{"compound": "triclinic Sn₅Cs₂Si₃B₁₆N₁₆F₂₄", "space_group": "No. 1", "method": "HSE", "cell volume per atom [Å^3/atom]": 16}
{"compound": "V2O5", "space_group": "P4/n", "method": "r2SCAN+rVV10", "cell volume per atom [Å^3/atom]": 12, "measured": "V2O5 (Pmmn): volume 12.80 Å³/atom (292 K, diffraction)"}
{"compound": "orthorhombic Bi₂O₂S (bismuth oxysulfide)", "space_group": "No. 58", "method": "HSE", "calculated smallest direct band-gap energy E_g,dir [eV]": 2.09, "mass per unit volume [g/cm³]": 8.95}
{"compound": "YGeTaO6", "space_group": "P312", "method": "r²SCAN", "mass per unit volume [g/cm³]": 6.66, "energy above the convex hull of competing phases [meV atom⁻¹]": 66, "cohesive energy E_c [eV per atom]": 6.58}
{"compound": "cubic Bi₂Au₃La₃Sb₂", "space_group": "No. 199", "method": "HSE", "net magnetic moment μ [μ_B/atom]": 0.0}
{"compound": "cubic Ba₂Ge", "space_group": "No. 225", "method": "r²SCAN", "G-modulus [GPa]": 12, "elastic modulus [GPa]": 30}
{"compound": "tetragonal PdNiLiSb", "space_group": "No. 129", "method": "linear response in r2SCAN", "r2SCAN electron-phonon coupling strength": 0.57}
{"compound": "Ac2Te3S2", "space_group": "Cmmm", "method": "r²SCAN", "cell volume per atom [Å^3/atom]": 31}
{"compound": "orthorhombic V₂Ti₂Hf₂O₁₃", "space_group": "No. 35", "method": "HSE", "calculated band gap E_g [eV]": 2.8}
{"compound": "rhombohedral InGeAsSe", "space_group": "No. 160", "method": "r2SCAN+rVV10", "cell volume per atom [Å^3/atom]": 27}
{"compound": "monoclinic In₂Cu₂Te₃S", "space_group": "No. 5", "system": "(301̄) face", "method": "r2SCAN+rVV10", "surface energy [J m⁻²]": 0.5}
{"compound": "orthorhombic Zn₃Ag", "space_group": "No. 59", "method": "r²SCAN", "formation enthalpy [eV per atom]": 0.0, "measured": "Zn3Ag (P63/mmc): formation enthalpy -21.8 kJ/mol (298 K)"}
{"compound": "rhombohedral ScLuTe₂", "space_group": "No. 166", "method": "r²SCAN", "mass per unit volume [g/cm³]": 7.43, "energy above the convex hull of competing phases [meV atom⁻¹]": 77, "cohesive energy E_c [eV per atom]": 4.47, "Fermi-level density of states [per eV per atom]": 0.68}
{"compound": "GeSi4C5", "space_group": "I-4", "system": "temperature: 300", "method": "r²SCAN", "κ_ph ∥ c (300 K, BTE, r2SCAN) [W/m-K]": 155.55, "lattice thermal conductivity enhancement on isotopic purification at 300 K (r2SCAN) [%]": 20.4}
{"compound": "NaPtSeS", "space_group": "C2/m", "method": "r2SCAN+rVV10", "net magnetic moment μ [μ_B/atom]": 0.0}
{"compound": "cubic V₂Nb", "space_group": "No. 227", "system": "(100) face", "method": "r2SCAN+rVV10", "vacuum work function [eV]": 4.0}
{"compound": "orthorhombic ZnCd₂MgO₄", "space_group": "No. 74", "method": "HSE", "calculated band gap E_g [eV]": 1.9}
{"compound": "orthorhombic TlHf₃N", "space_group": "No. 63", "method": "r²SCAN", "G-modulus [GPa]": 75, "elastic modulus [GPa]": 192}
{"compound": "triclinic Mo₃WBi₁₂Te₂O₃₆", "space_group": "No. 1", "method": "r²SCAN", "G-modulus [GPa]": 53, "elastic modulus [GPa]": 121}
{"compound": "rhombohedral BeLiN", "space_group": "No. 160", "method": "vdW-DF3-opt2", "formation enthalpy [eV per atom]": -1.0}
{"compound": "trigonal Zr₇Al₂ZnN₁₁", "space_group": "No. 157", "method": "r²SCAN", "formation enthalpy [eV per atom]": -1.7}
{"compound": "BaRu2H6", "space_group": "P41212", "method": "HSE", "calculated smallest direct band-gap energy E_g,dir [eV]": 1.95}
{"compound": "tetragonal DyCa₄O₅", "space_group": "No. 87", "method": "HSE", "mass per unit volume [g/cm³]": 4.88, "energy above the convex hull of competing phases [meV atom⁻¹]": 98}
{"compound": "hexagonal BiSn₂Rh₃", "space_group": "No. 189", "method": "r²SCAN", "energy above the convex hull of competing phases [meV atom⁻¹]": 13}